Simulation summary

formula; space group; case; theory; remark; theoretical band-gap energy [eV]; experiment
tetragonal scheelite NaO4I; -; -; PBE0@PBE; -; 4.68; -
NaBiHf2O6; I-42m; -; WC; -; 2.34; -
ScAlO3; R3c, #161; -; GW (G₀W₀@PBE); -; 7.32; -
SnGeTi4O12; C2, #5; -; B3LYP; -; 5.46; -
SnGe4SiN8; R3m, #160; -; HSE06@PBE; -; 3.21; -
Ca2ZrTiO6; Amm2; -; DFT (PBEsol); -; 2.77; -
Mn2FeNi9; Cmmm, #65; +2% biaxial strain in the (001) plane; DFT (PBE); -; 0.00; -
Hf2TiGeO8; P2, #3; +1.5% uniaxial strain along [001]; DFT (PBE); -; 2.99; -
TlAlSSe; R3m; +2.25% biaxial strain in the (0001) plane; PBE0; doubtful: the step to a band edge, which was taken from another method's bands, may not hold here; 0.93; -
La2Au4HgGe; R-3m; -; DFT (PBEsol); -; 0.00; -
Bi3SbSe6; -; sheet, -1% uniaxial strain in its plane, at right angles to a shortest lattice vector; rSCAN; -; 1.06; -
PbZrO3; Pm-3m, #221; on the lattice of PbTiO3; DFT-LDA; -; 2.39; -
Au3Cu5Sb8; P-3m1, #164; -1% biaxial strain in the (0001) plane; DFT (PBEsol); -; 0.00; -
LaPtCdCu; F-43m, #216; -; DFT (PBE); -; 0.00; -
Ga2Al2SnO8; C2/m; +1% biaxial strain in the (001) plane; DFT (PBEsol); -; 2.60; -
Ag5CuSn2; Pmm2, #25; -1% biaxial strain in the (100) plane; DFT (PBE); -; 0.00; -
GeSi3O8; P2/m; +3% biaxial strain in the (001) plane; HSE06@PBE; -; 5.32; -
PbCdSSe; P3m1, #156; -0.5% uniaxial strain along [11-20]; HSE06@PBE; -; 1.01; -
RhAl5; Amm2; -; DFT (PBEsol); -; 0.00; -
ordered InSb0.6As0.4; I-4m2, #119; -; DFT (PBE); -; 0.00; "InSb0.6As0.4 (alloy, F-43m): optical gap 0.1 eV (298 K, approximate composition of gap minimum; may be raised by Moss-Burstein shift, optical absorption)"
Sr2NbTiO6; P4/mmm, #123; -1% uniaxial strain along [001]; DFT (PBEsol); -; 0.00; -
GaAlO3; R3c, #161; -; GW (G₀W₀@PBE); -; 6.20; GaAlO3 (alloy, R-3c): band gap 6.45 eV (film, XPS energy-loss onset)
w-BN; -; -; HSE06+D4; -; 6.58; BN (h-BN, P63/mmc): band gap 5.97 eV (approximate)
CsPbCl3; Pnma; -; HSE06@PBE; -; 4.12; -